Computed values

With DFT (PBE), we obtain for HfFe<sub>2</sub>PbO<sub>6</sub> in R3, rhombohedral a largest local magnetic moment (spin contribution) of 3.752 μ_B.

Calculations on SiPdGe in P4/nmm, tetragonal with DFT-LDA yield an electronic density of states near the Fermi level (within about 0.2 eV) of 0.464 states/eV per atom.

With PET-OMat-S (machine-learned potential), we obtain for Al3As2Sb in P3m1 (+0.5% biaxial strain in the (10-10) plane) a lowest q = 0 optical phonon frequency ν<sub>opt</sub> (minus sign if imaginary) of 51.76 cm^-1.

Calculations on NiYKO<sub>3</sub> in Imm2, orthorhombic (on the lattice of KYPdO3) with DFT (PBE) (remark: doubtful) yield an electronic density of states near the Fermi level (within about 0.2 eV) of 0.335 states/eV per atom.

Calculations on Pb3Zr2SnO9 in P4mm with DFT (PBE) yield a directionally averaged hole effective mass (harmonic mean) of 0.851 m0.

With revPBE, we obtain for Ni<sub>4</sub>RuSi<sub>10</sub> in R-3m, rhombohedral an electronic density of states near the Fermi level (within about 0.4 eV) of 0.299 states/eV per atom.

With PET-OMat-S (machine-learned potential), we obtain for GaB<sub>3</sub>PSb<sub>2</sub>As in Pm, monoclinic a V/N of 18 A^3/atom.

Calculations on Ni with DFT-LDA yield an electronic density of states near the Fermi level (within about 0.2 eV) of 1.595 states/eV per atom, a mean Fermi velocity ⟨v<sub>F</sub>⟩ of 2.941 10⁵ m/s, a degree of spin polarisation around E<sub>F</sub> of -78.49 %, a G<sub>VRH</sub> of 113.3 GPa, a Young's modulus (Voigt–Reuss–Hill average) of 295.9 GPa and an elastic stiffness coefficient c<sub>11</sub> of 346.5 GPa. Experiment gives it a shear modulus of 76 GPa (electroformed), a Young's modulus of 207 GPa (bulk) and a C11 of 248.1 GPa (fcc, 298 K).

With DFT (r2SCAN), we obtain for high-temperature clinoenstatite (MgSiO<sub>3</sub>) (at 2.5 GPa) a V/N of 11 A^3/atom. Experimentally, MgSiO3 (Pbca) at ambient pressure has a volume of 10.39 Å³/atom (diffraction).

With TPSS, we obtain for h-BN in P63/mmc (-0.5% biaxial strain in the (0001) plane) (remark: doubtful) a directionally averaged hole effective mass (harmonic mean) of 1.150 m0.

Calculations on Pb3Zr2O7 in I4/mmm (at 6 GPa) with DFT (r2SCAN) yield an a of 4.104 angstrom, a lattice constant c of 20.79 angstrom, a volumetric mass density of 8.689 g/cm3, a mean distance to the closest neighbouring atom of 2.171 angstrom, a shortest center-to-vertex distance in the Zr coordination polyhedron of 2.053 angstrom and a distance from Zr to its farthest first-shell neighbor of 2.107 angstrom.

Calculations on Sc<sub>2</sub>RuLi in Fm-3m, cubic with DFT (r2SCAN) (remark: without LO-TO splitting) yield a top zone-centre optical mode of 392 cm^-1.